Calculated properties

Li6AsO5Cl [F-43m], +2.25% biaxial strain in the (001) plane | SevenNet-l3i5 (machine-learned potential) | volume 12 Å³ per atom
tetragonal MoCoSi4 [P4/mmm, no. 123] | GGA-PBE | density 5.193 g/cm³ | mean distance to the nearest neighbour 2.362 Å | lattice constant a 3.546 Å | lattice constant c 6.795 Å | mean distance from the Mo site to its 8 nearest neighbours 2.607 Å
hexagonal Ta3Co3Ge2Si [P-6, no. 174] | SevenNet-l3i5 (machine-learned potential) | elastic constant C44 78.02 GPa | Poisson's ratio (Hill average) 0.370 | longitudinal speed of sound in a polycrystal 4.678 km/s | transverse speed of sound in a polycrystal 2.127 km/s | elastic Debye temperature 296.3 K
pyrite-type CdS2 [Pa-3] | LDA (VWN) | computed band gap 1.0 eV
tetragonal LaTeCl [P4/nmm, no. 129], -3.6% uniaxial strain along [110] | r²SCAN | lattice constant a 4.487 Å | lattice constant c 8.415 Å | density 5.924 g/cm³ | mean distance to the nearest neighbour 3.104 Å | shortest distance from Cl to its first shell of neighbours 3.018 Å | longest distance from Cl to its first shell of neighbours 3.238 Å [lab value: unstrained LaTeCl (P4/nmm): a = 4.517, c = 8.274 Å (X-ray diffraction)]
PtPdSe3S [P21], +3% uniaxial strain along [010] | HSE06@PBE | computed smallest direct gap 1.243 eV
tetragonal GeO2, +1.5% uniaxial strain along [001], other dimensions held | HSE06@PBE | computed smallest direct gap 3.125 eV [lab value: unstrained GeO2 (rutile, P42/mnm): band gap = 4.68 eV]
orthorhombic InAlPAs [Pmm2, no. 25] | SevenNet-l3i5 (machine-learned potential) | volume 25 Å³ per atom
zinc-blende ZnS [F-43m] | r²SCAN | volume 20 Å³ per atom [lab value: volume = 19.78 Å³/atom (diffraction)]
GaVCGe [P3m1], at 4.5 GPa | revPBE (remark: doubtful) | net magnetic moment 0.0 μB per atom
monoclinic InB5N6 [Cm, no. 8] | r²SCAN | computed smallest direct gap 0.892 eV
orthorhombic TiGe2O6 [C222, no. 21] | r²SCAN (remark: doubtful) | mean electron effective mass 2.36 electron masses
monoclinic GeSiN2O [P2_1, no. 4], -2% biaxial strain in the (100) plane | GGA-PBE | strain normal to the (100) plane 1.074 %
yuanjiangite (AuSn) | revPBE | volume 24 Å³ per atom [lab value: volume = 22.35 Å³/atom (diffraction)]
orthorhombic PtNiCu2 [Pmm2, no. 25] | GGA-PBEsol | computed band gap 0.0 eV
rhombohedral SrIn2TiO6 [R32, no. 155], on the lattice of SrLa2TiO6 | GGA-PBEsol | mean electron effective mass 0.44 electron masses
InP, +1% biaxial strain in the (001) plane | PET-OMat-S (machine-learned potential) | volume 27 Å³ per atom [lab value: unstrained InP (F-43m): volume = 25.41 Å³/atom (diffraction)]
orthorhombic NbOSe [Cmmm, no. 65] | AM05 | formation energy -1.5 eV per atom
tetragonal MnCoAl2 [P4/mmm, no. 123] | GGA-PBE | density 5.639 g/cm³ | mean distance to the nearest neighbour 2.496 Å | lattice constant a 2.812 Å | lattice constant c 6.250 Å | mean distance from the Co site to its 12 nearest neighbours 2.579 Å
trigonal ScB5N6 [P3m1, no. 156] | GGA-PBE | computed band gap 0.9 eV
trigonal ordered Cd0.5Zn0.5S [P3m1, no. 156] | PET-OMAD-S (machine-learned potential) | bulk modulus 66 GPa
rhombohedral NbSi4C5 [R3m, no. 160] | PET-OMat-S (machine-learned potential) (remark: without LO-TO splitting) | highest zone-center phonon frequency 843 cm⁻¹
monoclinic TiWNi4 [C2/m, no. 12], -2% biaxial strain in the (010) plane | GGA-PBE | volume 12 Å³ per atom
BiAs [R3m] | GGA-PBEsol (remark: without LO-TO splitting) | highest zone-center phonon frequency 142 cm⁻¹